ScFe3Mn3Sn6 (P6mm), +1.5% biaxial strain in the (0001) plane | GGA-PBE | lattice constant a 5.487 Å | lattice constant c 8.896 Å | density 7.799 g/cm³ | mean distance to the nearest neighbour 2.751 Å | shortest distance from Sn to its first shell of neighbours 2.706 Å | longest distance from Sn to its first shell of neighbours 3.020 Å
FePdB2 (I-4m2) | MACE-MPA-0 (machine-learned potential) | shear modulus (Hill average) 66.61 GPa | Young's modulus (Hill average) 181.6 GPa | elastic constant C11 277.6 GPa | elastic constant C12 161.9 GPa | elastic constant C13 199.8 GPa | elastic constant C33 341.3 GPa
MgZnO₂ (P3m1) | GGA-PBE | energy of formation -2.02 eV per atom
SnSi₂Ge₃ (Imm2) | GLLB-SC | hole mass (harmonic mean over directions) 0.126 m_e
Ga₃Al₂BN₆ (Cm), pressure: 4 GPa | HSE06@PBE | computed smallest direct gap 4.531 eV
Na₂AlInSi₄O₁₂ (C2), -1.2% (001) biaxial strain | GGA-PBE | mean electron mass 0.44 electron masses
SnSiC₂ (P3m1), -2.4% (0001) biaxial strain | MACE-MPA-0 (machine-learned potential) | volume 13.0 Å³ per atom
HgZnSSe (R3m) | HSE | computed band gap 0.81 eV
GaAl3O6 (R3), +2.4% biaxial strain in the (0001) plane, other dimensions held | GGA-PBE | mean distance to the nearest neighbour 1.921 Å | shortest distance from Ga to its first shell of neighbours 1.962 Å | longest distance from Ga to its first shell of neighbours 2.153 Å
BaSrZrSnO₆ (F-43m), -2% (001) biaxial strain | PET-MAD-S 1.6 (machine-learned potential) | volume 13.7 Å³ per atom
orthorhombic GeSe | rev-vdW-DF2 | density 5.368 g/cm³ | mean distance to the nearest neighbour 2.589 Å | lattice constant a 11.00 Å | lattice constant b 3.891 Å | lattice constant c 4.381 Å | shortest distance from Ge to another atom 2.589 Å [experimental value: density = 5.6 g/cm³ (orthorhombic, 298 K), a = 10.79, b = 3.82, c = 4.38 Å (diffraction, on the paper's own axes)]
HfTa₃O₈ (P4/mmm) | r²SCAN | energy of formation -2.81 eV per atom
In₈As₅Sb₃ (Pm) | GGA-PBE | shortest distance from In to its first shell of neighbours 2.663 Å | longest distance from In to its first shell of neighbours 2.878 Å
MoReS₄ (P-6m2) | MACE-MPA-0 (machine-learned potential) (remark: doubtful: it includes the strain energy of another functional's geometry) | energy of formation -0.57 eV per atom
ZnV₂O₆ (C2), ε_biax = +2.4% in the (001) plane, all other strains zero | GGA-PBE (remark: doubtful: this method may have relaxed the cell to another structure than the given one) | mean distance to the nearest neighbour 1.762 Å | shortest distance from Zn to its first shell of neighbours 1.971 Å | longest distance from Zn to its first shell of neighbours 1.981 Å
vacancy-ordered double perovskite K2TiCl6 (Fm-3m), -0.8% uniaxial strain along [110] | GGA-PBEsol | energy relative to the unstrained cell 0.166 meV/atom | uniaxial stress, positive in tension -0.182 GPa